Simulation summary

ZrH4 (space group C2/c) by LDA -> energy difference ΔE with respect to the Cmcm phase 1039 meV per atom
TiC (space group Fm-3m), on the lattice of VC by PBE -> nearest-neighbor distance averaged over all atoms 2.077 Å, mean distance between the titanium site and the 6 closest atoms 2.077 Å
InBN2 (space group Pmm2) by r2SCAN+rVV10 -> calculated smallest direct gap 0.472 eV
CoIrGeSi (space group Pmn21) by LDA -> volume per atom 13 A^3/atom
WMo3O12 (space group Pm), biaxially strained by +1.5% in the (001) plane by PBE0 -> calculated smallest direct gap 4.561 eV
WS2 (space group P63/mmc), biaxially strained by +1.2% in the (0001) plane by optB88-vdW -> volume per atom 19 A^3/atom; vs observed: unstrained WS2 (P63/mmc): volume 17.68 Å³/atom (diffraction)
LaTiNO2 (space group Pmma), fixed LaZrNO2 cell by PBEsol -> CBM effective mass 0.45 m_0
rhombohedral GeTe, biaxially strained by +1.6% in the (0001) plane, cell otherwise fixed by PBEsol -> calculated band-gap energy 0.5 eV; vs observed: unstrained GeTe (distorted rock salt, R3m): band gap 0.6 eV
beta-Ag3VO4 by MACE-MPA-0+D3(BJ) (machine-learned potential) -> volume per atom 16 A^3/atom; vs observed: Ag3VO4 (C2/c): volume 14.55 Å³/atom (153 K, diffraction)
TaMoS4 (space group Cm), -1.5% biaxial strain in the (100) plane by LDA -> density of states within about 0.2 eV of the Fermi energy 0.460 states/eV per atom, E_strained − E_unstrained 7.083 meV per atom, mean in-plane stress σ_∥ (positive = tensile) -4.458 GPa
SrAg4SnO4 (space group C2) by MACE-MPA-0 (machine-learned potential) -> frequency of the lowest Γ-point optical mode (negative values denote imaginary frequencies) 40.57 cm-1
Mn2AuGa (space group P4/mmm) by PBE -> unit-cell edge length a 3.296 Å, unit-cell edge length c 5.649 Å, mass density 10.19 g cm⁻³, nearest-neighbor distance averaged over all atoms 2.712 Å